Computed values

[DFT-r2SCAN] FrTaB₂O₆ in Pmn2₁: modulus of elasticity in shear = 34.2 GPa, Young's modulus (Y) = 92.6 GPa, Poisson ratio (ν) = 0.35, crystallographic density Dx = 5.86 g/cc, bulk modulus −V(∂P/∂V) = 95.4 GPa, universal anisotropy factor AU = 6.7
[DFT-r2SCAN] PuSe in R3̄m: modulus of elasticity in shear = 43.8 GPa, Young's modulus (Y) = 107 GPa, Poisson ratio (ν) = 0.22, crystallographic density Dx = 10.5 g/cc, bulk modulus −V(∂P/∂V) = 62.3 GPa, universal anisotropy factor AU = 2.8; vs measured: PuSe (Fm-3m): bulk modulus = 98 GPa (high-pressure experiment)
[DFT-r2SCAN] Zr₄GeC₂Sb in P6̄m2: modulus of elasticity in shear = 70.6 GPa, Young's modulus (Y) = 183 GPa, Poisson ratio (ν) = 0.29, crystallographic density Dx = 7.01 g/cc, bulk modulus −V(∂P/∂V) = 146 GPa, universal anisotropy factor AU = 0.63
[r2SCAN+U] Ca₂MnO₃ in I4/mmm: modulus of elasticity in shear = 79.3 GPa, Young's modulus (Y) = 196 GPa, Poisson ratio (ν) = 0.24, crystallographic density Dx = 3.94 g/cc, bulk modulus −V(∂P/∂V) = 125 GPa, universal anisotropy factor AU = 0.01
[DFT-r2SCAN] TiTa2Nb2B6 in Cmmm: modulus of elasticity in shear = 227 GPa, Young's modulus (Y) = 537 GPa, Poisson ratio (ν) = 0.18, crystallographic density Dx = 9.43 g/cc, bulk modulus −V(∂P/∂V) = 281 GPa, universal anisotropy factor AU = 0.08
[DFT-r2SCAN] Sr₂Ag₄GaAl₃ in P4̄m2: modulus of elasticity in shear = 22.2 GPa, Young's modulus (Y) = 59.4 GPa, Poisson ratio (ν) = 0.34, crystallographic density Dx = 5.72 g/cc, bulk modulus −V(∂P/∂V) = 61.6 GPa, universal anisotropy factor AU = 1.0
[r2SCAN+rVV10] La₆Si₂Te₃Se in C2/m: modulus of elasticity in shear = 34.2 GPa, Young's modulus (Y) = 86.6 GPa, Poisson ratio (ν) = 0.26, crystallographic density Dx = 5.88 g/cc, bulk modulus −V(∂P/∂V) = 61.4 GPa, universal anisotropy factor AU = 1.7
[DFT-r2SCAN] Sc₄Ni₃Pd in R3̄m: modulus of elasticity in shear = 45.8 GPa, Young's modulus (Y) = 121 GPa, Poisson ratio (ν) = 0.33, crystallographic density Dx = 5.93 g/cc, bulk modulus −V(∂P/∂V) = 117 GPa, universal anisotropy factor AU = 0.01